Calculated properties

Calculations on IrWO5 (iridium tungsten oxide) (space group Amm2) ([010] axis strained uniaxially by -1%) with PBEsol yield a volume of 12.8 Å^3/atom. With PBE, we obtain for rock-salt HfC (space group Fm-3m) a volume of 12.3 Å^3/atom. Calculations on Sc3Al2N5 (space group C2/m) with MACE-MPA-0 (machine-learned potential) yield a lowest q = 0 optical phonon frequency ν_opt (minus sign if imaginary) of 129.2 cm^-1. With PBE, we obtain for a sheet of WTe2 a conduction-band effective mass of 0.31 m0. Calculations on fcc Fe (space group Fm-3m) with r2SCAN (remark: not the ground state; doubtful) yield a volume of 12.1 Å^3/atom. In the lab, it shows a volume of 11.89 Å³/atom (diffraction). Calculations on ordered KTa0.5Nb0.5O3 (space group P4/mmm) ([001] axis strained uniaxially by -1.2%) with HSE06 yield a calculated bandgap of 2.81 eV. In the lab, unstrained KTa0.5Nb0.5O3 (alloy) shows a band gap of 3.6 eV. Calculations on intermetallic FePdCo2 (space group P4/mmm) with EAM (force field) yield a bulk modulus K of 166 GPa. Calculations on Mg10AlAs (space group Amm2) (+1.2% uniaxial strain along [010]) with PBEsol (remark: doubtful) yield an E(ε) − E(0) of 0.639 meV per atom. Calculations on SnGeSi (space group P3m1) with PBE yield a formation energy from the elements of 0.10 eV atom⁻¹. Calculations on Sr3Ru2SnO9 (strontium ruthenium tin oxide) (space group Cmmm) (ε_biax = +1.5% in the (001) plane) with MACE-MPA-0 (machine-learned potential) yield a volume of 13.3 Å^3/atom. With MACE-MPA-0 (machine-learned potential), we obtain for Sr4BiSb (strontium bismuth antimonide) (space group Cmcm) a formation energy from the elements of -0.79 eV atom⁻¹. Calculations on CaCu5-type Co5Y (ε_biax = -0.5% in the (0001) plane) with vdW-DF-C09 yield an average DOS within approximately ±0.2 eV of the Fermi level of 1.642 states/eV per atom, a spin polarisation in the vicinity of the Fermi level of -68.62 % and a largest on-site spin moment of 1.361 Bohr magnetons. As measured, unstrained Co5Y (P6/mmm) has an ordered moment of 1.72 μB (for Co, polarized neutron diffraction). Calculations on AsS (space group P63/mmc) with LDA (remark: doubtful: it includes the strain energy of another functional's geometry) yield a ΔE (vs. P21/c phase) of 277.5 meV per atom. Calculations on HfSn3O8 (space group Pmmm) (+4.5% biaxial strain in the (010) plane, other dimensions held) with PBEsol (remark: doubtful) yield a shortest Sn–X distance (X in the first shell) of 2.088 Å. Calculations on Mg6CdS7 (magnesium cadmium sulfide) (space group R-3m) with MACE-MPA-0 (machine-learned potential) yield a single-crystal elastic constant C44 of 39.28 GPa. With LDA, we obtain for SiSn (space group P63mc) (remark: doubtful: the gap is so narrow that the bands may be crossed or inverted) a calculated bandgap of 0.10 eV.